| crystal | symmetry | system | measured | theory | computed direct band gap [eV] |
|---|---|---|---|---|---|
| w-boron nitride | - | biaxially strained by +2% in the (10-10) plane | BN (hexagonal (layered), P63/mmc): smallest direct gap 6.42 eV (film, 300 K, photocurrent excitation spectroscopy) | HSE06 | 9.570 |
| MgGeO3 | P4mm | at 0.5 GPa | MgGeO3 (Pbca) at ambient pressure: optical gap 5.68 eV (polycrystal, 295 K, diffuse reflectance) | GW (G0W0@LDA) | 4.577 |
| wurtzite AlSb | P63mc | - | AlSb (F-43m): smallest direct gap 2.22 eV (300 K) | GW (G0W0@PBE) | 1.710 |
| O6 Pb1 Sn1 Sr2 | I4/m, tetragonal | at a pressure of 6 GPa | - | PBE | 1.150 |
| ordered W0.5Mo0.5S2 | - | nanosheet, +1.5% in-plane uniaxial strain perpendicular to the shortest lattice vector | - | HSE06@PBE | 2.338 |
| ordered Cd0.5Zn0.5Se0.5S0.5 | Pmm2, orthorhombic | biaxially strained by -1% in the (001) plane | Cd0.5Zn0.5Se0.5S0.5 (wurtzite, P63mc): band gap 2.43 eV (film, 300 K, optical transmission) | r²SCAN | 1.448 |
| ordered Hf0.25Ti0.75O2 | C2/m, monoclinic | - | - | PBE | 1.936 |
| GeBi2Te4 | R-3m | at 1.5 GPa | GeBi2Te4 (R-3m) at ambient pressure: band gap 0.18 eV | LDA | 0.391 |
| 4H-silicon carbide | P63mc, hexagonal | biaxially strained by +1.5% in the (0001) plane | unstrained SiC (cubic, F-43m): smallest direct gap 6.0 eV (300 K) | HSE06@PBE | 4.434 |
| Bi2 Mg2 Sr1 | P-3m1, trigonal | - | - | GW (G0W0@PBE) | 0.975 |
| ordered Ga0.5Al0.5N | P3m1, trigonal | biaxially strained by -0.75% in the (11-20) plane | - | PBE | 2.754 |
| Ba2 I2 O1 | Ibam, orthorhombic | - | - | optB86b-vdW | 3.173 |
| cubic K3Bi | Fm-3m | - | - | SCAN | 0.691 |
| ordered Mg0.2Cd0.8Te | Imm2, orthorhombic | biaxially strained by +3.6% in the (010) plane | - | LDA | 0.364 |
| LuScO3 | P3m1 | - | - | HSE06 | 5.812 |
| Cd2 Pb1 S1 Se2 | Imm2, orthorhombic | - | - | PBE0@PBE | 3.064 |
| Bi3 Sb1 Se1 Te5 | Cm, monoclinic | - | - | r²SCAN | 0.331 |
| 2H-Si0.5Ge0.5 | - | biaxially strained by +3% in the (0001) plane | - | HSE06 | 0.546 |
| tungsten trisulfide (WS3) | P4/ncc, tetragonal | - | - | HSE06@PBE | 1.465 |
| potassium niobate (KNbO3) | Pm-3m, cubic | biaxially strained by +2% in the (001) plane | - | GW (G0W0@LDA) | 3.180 |
| α-molybdenum ditelluride | - | biaxially strained by +0.75% in the (0001) plane | MoTe2 (P63/mmc): smallest direct gap 1.06 eV (roughly, as the A exciton's energy, at an unstated temperature, by spectroscopic ellipsometry, on exfoliated multilayer flakes) | GLLB-SC | 1.295 |
| AlLuTa2O8 | P2 | - | - | WC | 3.858 |
| tetragonal lead titanate | P4mm, tetragonal | +1.5% uniaxial deformation along [110] | - | GW (G0W0@PBE) | 4.545 |
| ordered Hf0.25Zr0.5Ti0.25O2 | Pmm2, orthorhombic | - | - | mBJ | 3.841 |